First-principles data

Formula	Symmetry	Case	Theory	Remark	Result	measured
Zn2SeTe	P3m1	-	MACE-MPA-0+D3(BJ) (machine-learned potential)	-	lowest optical phonon at the zone centre (negative if imaginary) 42.34 cm⁻¹	-
Li2CaMgBr4Cl2	P1	-	DFT-LDA	-	volume 23 Å³ per atom	-
CaDyIr2Al	C2	-	HSE12s	-	theoretical band gap 0.0 eV	-
SrMgInZn	R3m	-	r2SCAN meta-GGA	-	theoretical band gap 0.0 eV	-
InGaB2As4	Amm2	-	mBEEF	-	theoretical smallest direct gap 0.385 eV	-
InGa5Al2P8	R3m	-	DFT (PBEsol)	doubtful	mean electronic relative permittivity 10.15; mean lattice thermal conductivity at 300 K 31.18 W/(m K); lattice thermal conductivity across the c axis at 300 K 37.35 W/(m K); lattice thermal conductivity along the c axis at 300 K 18.82 W/(m K); mean lattice thermal conductivity at 300 K with a single isotope of each element 32.06 W/(m K); long-wavelength refractive index (mean over directions) 3.185	-
Sc2Se	I4/mmm	-	r2SCAN+SOC	-	density of states within about 0.2 eV of the Fermi level 0.754 states/eV per atom	-
VRh2Cu	Ama2	-	PET-OMat-S (machine-learned potential)	-	formation energy -0.2 eV per atom	-
In3GaP3As	Pm	-1.5% biaxial strain in the (001) plane	HSE06 hybrid DFT	-	theoretical smallest direct gap 1.234 eV; energy relative to the unstrained cell 5.000 meV/atom; mean in-plane stress, positive in tension -2.164 GPa	-
magnesium orthosilicate	P-3m1	+1.5% isotropic strain within the (0001) plane	r2SCAN meta-GGA	-	volume 11 Å³ per atom	unstrained Mg2SiO4 (Pnma): volume 10.33 Å³/atom (298 K, diffraction)
Ba2GaAl	R3m	+4.5% biaxial strain in the (0001) plane	DFT (PBEsol)	without LO-TO splitting	highest zone-center phonon 257 cm⁻¹	-
Ni3PdO4	Fmmm	-	PET-OMAD-S (machine-learned potential)	-	bulk modulus 188 GPa	-
Ga3In2As4Sb	Imm2	-	optB88-vdW	doubtful: it includes the strain energy of another functional's geometry	formation energy -0.2 eV per atom	-
ordered PbSe0.75Te0.25	Cmmm	-	DFT (PBEsol)	-	volume 30 Å³ per atom	-
Ba2TlVO6	I4/m	lattice parameters set to Ba2TlNbO6 values	r2SCAN0+SOC	doubtful	theoretical smallest direct gap 3.283 eV	-
CrZnAl2	I-4m2	-	PET-OMat-S (machine-learned potential)	without LO-TO splitting	highest zone-center phonon 343 cm⁻¹	-